First-principles data

Task: estimate the r²SCAN result for the (101) TiSb$_2$ surface (space group I4/mcm) (6.5 Å film).
Answer: DOS within ~0.2 eV of E$_F$ 0.567 states/eV per atom

Task: estimate the GGA-PBEsol result for the (11$\bar{2}$0) Si$_3$C surface (space group R3m) (6.6 Å film).
Answer: work function 4.8 eV

Q: What does PBE+D3(BJ) give for a neutral Sb monovacancy (V$_\text{Sb}$) (site 2 of 3) in BiSb$_3$Se$_2$Te$_4$ (space group P1) (30-atom cell, from the pure elements)?
A: The E$_{form}$ is 1.8 eV.

Task: estimate the PET-OMAD-S (machine-learned potential) result for the (100) ordered Sc$_{0.8}$In$_{0.2}$N surface (space group I4/m) (7.2 Å film).
Answer: specific surface energy 1.6 J m-2

Task: estimate the GGA-PBEsol result for the (100) ordered Zr$_{0.5}$Ti$_{0.5}$O$_2$ surface (space group I$\bar{4}$m2) (5.8 Å film).
Answer: calculated band gap 2.6 eV
Measurements on bulk Zr0.5Ti0.5O2 (alloy, Pbcn) find a band gap of 3.65 eV (diffuse reflectance at room temperature).

Q: What does PBE+D3 give for Al$_5$GaN$_4$AsP (space group P3)?
A: The S-wave velocity of the polycrystalline material is 4.513 km s⁻¹ and the Debye temperature derived from elastic moduli is 621.6 K.

Q: What does GGA-PBE give for a neutral Sb-on-Ru antisite (Sb$_\text{Ru}$) (11-fold site) in ordered RuP$_{0.5}$Sb$_{0.5}$ (space group Pmn2$_1$) (32-atom cell)?
A: The mean outward relaxation of the nearest neighbours around the defect is 0.120 Å and the greatest distance moved by any host atom is 0.497 Å.

Task: estimate the r2SCAN+D3(BJ) result for Hf2ZrS2Se4 (space group Cm).
Answer: length of lattice vector a 6.444 Å, lattice constant b 11.17 Å, c lattice constant 6.112 Å, D$_{calc}$ 6.251 g/cm³, average nearest-neighbour interatomic distance 2.598 Å and β (conventional cell) 90.08 °

Q: What does rSCAN give for the (11$\bar{2}$0) ordered InAs$_{0.5}$Sb$_{0.5}$ surface (space group P3m1) (8.9 Å film)?
A: The ionization potential (IP) is 5.2 eV.

Q: What does r2SCAN+SOC give for the (010) ZrNb$_2$ surface (space group Fmmm) (4.9 Å film) (remark: doubtful: it includes the strain energy of another functional's geometry)?
A: The specific surface energy is 1.9 J m-2.

Q: What does r²SCAN give for Sr$_3$In$_6$PbAs$_5$ (space group P31m) (close pair)?
A: The length of lattice vector a is 7.430 Å, the c lattice constant is 18.60 Å and the minimum distance between the two lead atoms is 4.290 Å.

Task: estimate the GGA-PBEsol result for the (100) VCoAg surface (space group Imm2) (7.5 Å film) (remark: doubtful).
Answer: work function 4.2 eV